Crystal	Space group	Case	expt.	Theory	Remark	Result
MoIr3	P63/mmc	-	-	HISS	without LO-TO splitting	highest optical phonon frequency at Γ 220 cm⁻¹
Y2In2S	#166	+2% biaxial strain in the (0001) plane	-	HSE06	-	theoretical bandgap 0.0 eV
SrRuFeB2	#119	-	-	SevenNet-l3i5 (machine-learned potential)	-	cell volume per atom 15 Å³/atom
TaNb5N10	#8	-	-	HSE06	-	cell volume per atom 13 Å³/atom
ScCo2Zr	#225	-	-	HSE03	-	lowest optical phonon frequency at Γ (imaginary shown as negative) 177.4 cm⁻¹
WPd2Ag	#123	-	-	MACE-MPA-0 (machine-learned potential)	-	elastic stiffness coefficient c44 66.67 GPa; ν_VRH 0.326; aggregate compressional wave velocity VP 4.308 km s⁻¹; polycrystalline shear wave velocity 2.188 km s⁻¹; Debye temperature derived from elastic moduli 289.5 K
CsYTe2	#160	-	-	HSE06	-	theoretical direct gap Eg,dir 2.574 eV
ZrPd	P4/nmm	on the lattice of TaPd	-	HSE06	doubtful	average Fermi velocity 3.819 10⁵ m/s
SiSn	#51	+2.4% biaxial strain in the (001) plane	-	GFN1-xTB (tight binding)	-	cell volume per atom 27 Å³/atom
Sn3Ge3N8	R-3m	-	-	r2SCAN	-	conduction-band effective mass 0.14 m_e
RbScSe2	#166	-	-	PBEsol	-	ε(0) 15
Ba3SrAsSbBr2	#6	-	-	r2SCAN	doubtful	conduction-band effective mass 0.44 m_e
Ag2Pb2Se3	#12	-	-	BLYP	doubtful: it relaxed to a cell whose proportions differ from the given one's by over 8%	hole effective mass mh* harmonically averaged over directions 0.573 m_e
WSTe	#160	+1% biaxial strain in the (0001) plane	-	HSE06+D3(BJ)	-	theoretical direct gap Eg,dir 1.883 eV
KNa2LaI6	R3	+1.5% biaxial strain in the (0001) plane	-	r2SCAN	-	ε(0) 7
Sr2Y2O5	#12	-	-	PBEsol	-	ε(0) 15
Pt2NiGa	#123	-	-	LDA	-	net spin moment 0.0 μ_B/atom
Rb2KTlCl4	#10	-	-	LDA	-	arithmetic mean of the Voigt and Reuss shear moduli 9.92 GPa; Young's modulus (Voigt–Reuss–Hill average) 26.20 GPa; ν_VRH 0.320; aggregate compressional wave velocity VP 3.154 km s⁻¹; polycrystalline shear wave velocity 1.623 km s⁻¹
ZrGa	#123	-	-	PBEsol	-	formation energy per atom -0.6 eV atom⁻¹
Pb2CdSnSe4	P2/m	-	-	r2SCAN	without LO-TO splitting	highest optical phonon frequency at Γ 150 cm⁻¹
Co3NiRu4	Im-3m	on the lattice of Co3NiMn4	-	PBEsol	-	lowest optical phonon frequency at Γ (imaginary shown as negative) -207.3 cm⁻¹
MnP-type NiSi	-	+2% biaxial strain in the (100) plane	unstrained NiSi (Pnma): volume 12.10 Å³/atom (diffraction)	HSE06	-	cell volume per atom 12 Å³/atom
NbSiAs	#129	-	band gap 0 eV (a metal, no gap)	r2SCAN+rVV10	-	theoretical bandgap 0.0 eV
LaGaAl	#12	-	-	r2SCAN	-	formation energy per atom -0.6 eV atom⁻¹
Sr5CaAg4Zn2	#12	-	-	AM05	-	density of states within about 0.4 eV of the Fermi energy 0.752 states/eV per atom
ZrTi3Ag4	#99	-	-	PET-MAD-S 1.6 (machine-learned potential)	-	bulk modulus B0 119 GPa
Au4Ag2ZnCd	I4/mmm	-	-	AM05	doubtful: it includes the strain energy of another functional's geometry	formation energy per atom -0.1 eV atom⁻¹
SnSeTe	#164	on the lattice of TiSeTe	-	rev-vdW-DF2	-	lowest optical phonon frequency at Γ (imaginary shown as negative) 36.63 cm⁻¹
GaAl4N2As3	#119	-	-	TM	-	formation energy per atom -0.5 eV atom⁻¹
Ti6Sc2O	#164	-	-	PBEsol	-	lowest optical phonon frequency at Γ (imaginary shown as negative) 121.1 cm⁻¹
Nb2MoAu	#123	-	-	PBEsol	-	lowest optical phonon frequency at Γ (imaginary shown as negative) 112.5 cm⁻¹
Cs2TeS2	#36	-	-	HSE06	-	theoretical direct gap Eg,dir 2.138 eV